{"formula": "UPtAs2", "sg": "P4/nmm", "xc": "DFT-HSE06", "remark": "doubtful: it includes the strain energy of another functional's geometry", "formation energy [eV per atom]": -0.9}
{"formula": "Ba2IrCuIn4", "sg": "Amm2", "xc": "DFT-r2SCAN", "formation energy [eV per atom]": -0.4}
{"formula": "AuSn", "sg": "Cmmm", "expt.": "AuSn (P63/mmc): formation enthalpy = -30.5 kJ/mol, or -0.158 eV per atom (at 273 K, by metal solution calorimetry)", "xc": "WC", "formation energy [eV per atom]": -0.1}
{"formula": "CrPt4PdP", "sg": "P4/mmm", "xc": "DFT-HSE06", "remark": "doubtful: it includes the strain energy of another functional's geometry", "formation energy [eV per atom]": -0.5}
{"formula": "SnSe2", "sg": "Pa-3", "expt.": "SnSe2 (P-3m1): formation enthalpy = -125 kJ/mol (298 K)", "xc": "rev-vdW-DF2", "formation energy [eV per atom]": -0.2}
{"formula": "titanite-type CaSi2O5", "sg": "C2/c", "expt.": "CaSi2O5 (P-1): formation enthalpy = -2483 kJ/mol (by high-temperature oxide melt calorimetry)", "xc": "DFT-r2SCAN", "formation energy [eV per atom]": -3.2}
{"formula": "Sr2TaNbN2O4", "sg": "P4cc", "xc": "DFT-PBEsol", "formation energy [eV per atom]": -2.5}
{"formula": "Fe2Ni9Sn", "sg": "P4/mmm", "xc": "MACE-MPA-0 (machine-learned potential)", "formation energy [eV per atom]": -0.1}
{"formula": "CsGeN", "sg": "P4/nmm", "xc": "DFT-PBEsol", "formation energy [eV per atom]": 0.2}
{"formula": "MgCa", "sg": "Pm-3m", "xc": "RPA@r²SCAN", "formation energy [eV per atom]": -0.1}
{"formula": "Zr2Ge", "sg": "P4/nmm", "xc": "SCAN", "remark": "doubtful: it includes the strain energy of another functional's geometry", "formation energy [eV per atom]": -0.7}
{"formula": "TiCu2Al5", "sg": "I4/mmm", "xc": "DFT-r2SCAN", "formation energy [eV per atom]": -0.3}
{"formula": "VMo2", "sg": "P-3m1", "xc": "DFT-r2SCAN", "formation energy [eV per atom]": -0.1}
{"formula": "EuCo2Sb2", "sg": "I4/mmm", "xc": "SevenNet-l3i5 (machine-learned potential)", "formation energy [eV per atom]": -0.4}
{"formula": "MnCu4S5", "sg": "I-4", "xc": "DFT-PBEsol", "formation energy [eV per atom]": -0.3}
{"formula": "V5Ru3", "sg": "P4/mmm", "xc": "DFT-PBEsol", "formation energy [eV per atom]": -0.3}